Calculated properties

optB88-vdW run on wurtzite ZnO (space group P63mc), (10-10) surface, 8.5 Å film finished: γ_surf = 1.31 J m-2
BLYP run on MgZnO2 (space group P3m1), (11-20) surface, 9.9 Å film finished: electron affinity = 3.49 eV
DFT (PBEsol) run on TiTaC₂(10-10) surface (space group R-3m), 5.4 Å thick finished: γ_surf = 4.17 J m-2
DFT (PBE) run on M'-YTaO₄ (space group P2/c) finished: V/N = 12.6 A^3/atom; vs experiment: volume = 12.25 Å³/atom (diffraction)
DFT-LDA run on K₂PbO₃ (space group Cmcm) (remark: doubtful) finished: hole effective mass m_h* harmonically averaged over directions = 1.934 mₑ
DFT-LDA run on normal spinel MgGa₂O₄ finished: formation energy from the elements = -2.50 eV per atom
DFT (PBE) run on Hf₃O₈ (space group Cmmm) finished: cell parameter a = 6.706 angstrom, b = 11.19 angstrom, unit-cell edge length c = 4.098 angstrom, volumetric mass density = 7.167 g/cm³, nearest-neighbor distance averaged over all atoms = 2.065 angstrom, shortest interatomic distance = 2.049 angstrom
DFT (PBE) run on CuInSSe(010) surface (space group Cc), 4.1 Å thick finished: nearest-neighbor distance averaged over all atoms = 2.361 angstrom, z_max − z_min of the slab's atomic positions = 2.423 angstrom, shortest interatomic distance = 2.214 angstrom
rVV10 run on MoPtS₃Se (space group Pm), two-dimensional structure, 1L nanosheet finished: cleavage energy E_cl = 0.41 J m-2
SevenNet-l3i5 (machine-learned potential) run on TiPtSi₂(100) surface (space group Pmn2₁), 8.0 Å thick finished: γ_surf = 0.96 J m-2
HSE06@PBE run on Zn₂SeTe(11-20) surface (space group P3m1), 6.3 Å thick finished: ionization energy = 6.19 eV
DFT-LDA run on tetradymite-type Sb₂SeTe₂, arsenic at the tellurium position, sublattice concentration 1/14 (remark: doubtful: it includes the strain energy of another functional's geometry) finished: substitutional energy = 0.73 eV
optB88-vdW run on Ag₂CoSn(100) surface (space group P4/nmm), 4.1 Å thick finished: work function Φ = 4.52 eV
HSE06@PBE run on wurtzite InP(11-20) surface (space group P6₃mc), 8.4 Å thick finished: computed band gap = 2.04 eV; vs experiment: InP (P63mc): band gap = 1.42 eV (nanostructure, 300 K, photoluminescence)
DFT (PBE) run on HfSnSiGeO₈ (space group I-4m2) finished: electron band mass = 0.34 mₑ
DFT (PBEsol) run on NaMnSb (space group P4/nmm), Cr substituting for Mn, 1 in 8 (remark: doubtful: the moment doesn't fit the electron count, so bands are partly filled on this k-mesh) finished: net spin magnetization integrated over the cell = 0.750 Bohr magnetons, maximum spin magnetic moment on a single atom = 3.566 Bohr magnetons